Computed values

C5H7N2O3PZn (P21/c) by r2SCAN+rVV10 → atomic volume 9.7 Å³ per atom [measured: volume = 10.29 Å³/atom (293 K, diffraction)]
rhombohedral BaGa (R-3m) by r2SCAN+rVV10 → atomic volume 38.6 Å³ per atom
monoclinic La<sub>8</sub>CoRh<sub>2</sub>Pd (P2/m) by r2SCAN → atomic volume 32.1 Å³ per atom
trigonal Ba<sub>3</sub>Ag<sub>2</sub>Zn<sub>2</sub>Sb<sub>4</sub> (P-3m1) by r2SCAN+rVV10 → atomic volume 30.3 Å³ per atom
YIr3Si7 (R-3c) by r2SCAN → atomic volume 15.2 Å³ per atom
orthorhombic LaMg<sub>4</sub>Ni (Pmma) by r2SCAN → atomic volume 22.8 Å³ per atom
orthorhombic Co<sub>3</sub>Pt (Pmmn) by r2SCAN → atomic volume 12.0 Å³ per atom
tetragonal MnCoRh<sub>4</sub>Ga<sub>2</sub> (P4/mmm) by r2SCAN → atomic volume 13.4 Å³ per atom
triclinic Tl<sub>2</sub>PbCrCl<sub>6</sub> (P-1) by r2SCAN+U+rVV10 → atomic volume 28.1 Å³ per atom
monoclinic Cd<sub>2</sub>Fe<sub>3</sub>O<sub>8</sub> (C2) by r2SCAN+U → atomic volume 11.6 Å³ per atom
monoclinic C<sub>2</sub>H<sub>2</sub>BF<sub>3</sub>IN (P2<sub>1</sub>/c) by r2SCAN+rVV10 → atomic volume 13.8 Å³ per atom [measured: volume = 14.87 Å³/atom (173 K, diffraction)]
triclinic SiP<sub>2</sub>O<sub>7</sub> (silicon pyrophosphate) (P-1) by r2SCAN → atomic volume 11.0 Å³ per atom [measured: SiP2O7 (P21/c): volume = 11.01 Å³/atom (diffraction)]
monoclinic SrNi<sub>2</sub>Sn<sub>2</sub> (C2/m) by r2SCAN → atomic volume 21.5 Å³ per atom
orthorhombic Cs<sub>3</sub>Pb<sub>2</sub>I<sub>3</sub>Cl<sub>4</sub> (Immm) by r2SCAN+rVV10 → atomic volume 43.7 Å³ per atom
La2Mg2In (C2/m) by r2SCAN → atomic volume 28.7 Å³ per atom
triclinic C<sub>16</sub>H<sub>12</sub>BrFO<sub>2</sub>S (P-1) by r2SCAN+rVV10 → atomic volume 10.7 Å³ per atom
tetragonal Pd<sub>6</sub>AlTe (P4/mmm) by r2SCAN → atomic volume 15.6 Å³ per atom
orthorhombic La<sub>6</sub>Au<sub>5</sub>Sn (Cmmm) by r2SCAN → atomic volume 27.5 Å³ per atom
C14H21NO2S (P1) by r2SCAN+rVV10 → atomic volume 8.7 Å³ per atom
orthorhombic HfPtZn (Cmcm) by r2SCAN → atomic volume 17.0 Å³ per atom
cubic Ta<sub>6</sub>RhPd (Pm-3) by r2SCAN → atomic volume 17.1 Å³ per atom
β-Mg<sub>17</sub>Al<sub>12</sub> by r2SCAN → atomic volume 19.7 Å³ per atom
orthorhombic TaNiIr (Cmcm) by r2SCAN → atomic volume 14.7 Å³ per atom
tetragonal Cs<sub>2</sub>RbZrOF<sub>5</sub> (I4mm) by r2SCAN → atomic volume 21.4 Å³ per atom
CsAgZrS3 (P21/m) by r2SCAN+rVV10 → atomic volume 25.6 Å³ per atom
orthorhombic Ni<sub>3</sub>Pt (Cmmm) by r2SCAN → atomic volume 11.9 Å³ per atom
orthorhombic CaCuP<sub>2</sub> (Fmm2) by r2SCAN → atomic volume 17.9 Å³ per atom
Sc2V4Cu3C3 (C2/c) by r2SCAN → atomic volume 12.3 Å³ per atom
rhombohedral Ca<sub>2</sub>CeWO<sub>6</sub> (R-3) by r2SCAN+U → atomic volume 14.0 Å³ per atom
FePd5Al2 (Pbam) by r2SCAN → atomic volume 14.3 Å³ per atom
Zr2IrGe2 (C2/m) by r2SCAN → atomic volume 18.1 Å³ per atom
Am2CmN3 (P-3m1) by r2SCAN → atomic volume 15.7 Å³ per atom